Simulation summary

SnC in P3m1; PBE; electron band mass 0.07 m_0
MgC2 in I4/mmm; rSCAN; minimum optical phonon frequency ω<sub>min</sub> at the Γ point (imaginary modes negative) 147.2 cm⁻¹
N<sub>5</sub>Nb<sub>4</sub> in I4/m, biaxial ε<sub>∥</sub> = -4.5%, (100) plane; PBE; calculated band gap E<sub>g</sub> 0.0 eV
Bi<sub>2</sub>FeO<sub>6</sub>Sn in R3; SevenNet-0 (machine-learned potential) (remark: without LO-TO splitting); highest phonon wavenumber at q = 0 (without LO–TO splitting) 597 cm⁻¹
chalcopyrite AgAlSe<sub>2</sub> in I-42d, biaxial ε<sub>∥</sub> = -3%, (100) plane; PBE; unit-cell parameter c 10.79 Å; density ρ 4.927 g/cm^3; mean nearest-neighbour (NN) spacing 2.471 Å; minimum distance from Ag to its nearest neighbors 2.660 Å; maximum first-shell Ag–neighbour separation r<sub>max</sub> 2.667 Å; strain perpendicular to the (100) plane 3.786 %; vs experiment: unstrained AgAlSe2 (chalcopyrite, I-42d): a = 5.96, c = 10.74 Å, density 5.07 g/cm³ (X-ray)
Al<sub>2</sub>BiLuO<sub>6</sub> in R3, (0001) biaxial strain, ε<sub>∥</sub> = +2.4%, ε<sub>⊥</sub> = 0; PBEsol+D3; calculated band gap E<sub>g</sub> 2.8 eV
GeMgO<sub>2</sub> in P4/nmm; PBEsol; electron band mass 0.44 m_0
AsGa<sub>3</sub>In<sub>4</sub>P<sub>6</sub> in R3m; LAK; electron band mass 0.14 m_0
ZnS in P3m1; MACE-MPA-0 (machine-learned potential); ΔH<sub>f</sub> -0.8 eV per atom; vs experiment: ZnS (phase not stated): formation enthalpy -206 kJ/mol (298 K)
EuCoSn3 in Cmmm; PBE+U; magnetic moment per atom 1.4 μB/atom
orthorhombic GeRh, +1.2% [001]/[010] shear strain; PET-OMAD-S (machine-learned potential); E<sub>strain</sub> 0.387 meV per atom; σ<sub>shear</sub> 0.771 GPa
CMgNi<sub>3</sub> in Pm-3m, (001) biaxial strain, ε<sub>∥</sub> = -2.4%, ε<sub>⊥</sub> = 0; PBEsol; mean nearest-neighbour (NN) spacing 2.003 Å; minimum distance from Ni to its nearest neighbors 1.842 Å; maximum first-shell Ni–neighbour separation r<sub>max</sub> 1.887 Å
AlInO<sub>3</sub> in R3; MACE-MPA-0 (machine-learned potential); volume 11 Å3/atom
ordered In<sub>0.5</sub>Ga<sub>0.5</sub>S, nanosheet, cell parameters taken from InGaSe<sub>2</sub>; TPSS (remark: doubtful); electron affinity (EA) 4.9 eV
wurtzite InAs in P63mc; PBE+D3(BJ); volume 29 Å3/atom; vs experiment: InAs (F-43m): volume 27.79 Å³/atom (diffraction)
GeSiAs2O in Cc; r2SCAN+D3(BJ); harmonic mean of the directional hole effective masses 0.524 m_0
BInSb<sub>2</sub> in R3m; PBE; density of states N(E) averaged over approximately E<sub>F</sub> ± 0.2 eV 0.210 states/eV per atom; mean magnitude of the group velocity on the Fermi surface 4.478 10⁵ m/s
S<sub>2</sub>W, nanosheet, under an in-plane biaxial strain of -1%; PBEsol+SOC; vacuum work function 5.6 eV
BiHg<sub>2</sub>I in P3m1; PBE; density of states N(E) averaged over approximately E<sub>F</sub> ± 0.2 eV 0.429 states/eV per atom; mean magnitude of the group velocity on the Fermi surface 6.147 10⁵ m/s
Ba<sub>2</sub>O<sub>6</sub>SnTi in P4/mmm, biaxial ε<sub>∥</sub> = +4.5%, (001) plane; PBE; half-trace of the in-plane stress tensor (compression negative) 10.31 GPa
chalcopyrite As<sub>2</sub>GeZn, -3% uniaxial deformation along [001]; PBE+D3(BJ); E<sub>strain</sub> 4.286 meV per atom; longitudinal stress in uniaxial tension (+) or compression (−) -1.947 GPa
CNbTa in R3m; SevenNet-0 (machine-learned potential); minimum optical phonon frequency ω<sub>min</sub> at the Γ point (imaginary modes negative) 139.0 cm⁻¹
cryolite-type Cl<sub>6</sub>Na<sub>3</sub>Sc, biaxial ε<sub>∥</sub> = -2.4%, (001) plane; r2SCAN+D3(BJ); ⟨ε<sub>∞</sub>⟩ 2.757
As<sub>3</sub>CsHg<sub>4</sub> in P4/mmm, cell parameters taken from CsCd<sub>4</sub>As<sub>3</sub>; PBE; minimum optical phonon frequency ω<sub>min</sub> at the Γ point (imaginary modes negative) -66.90 cm⁻¹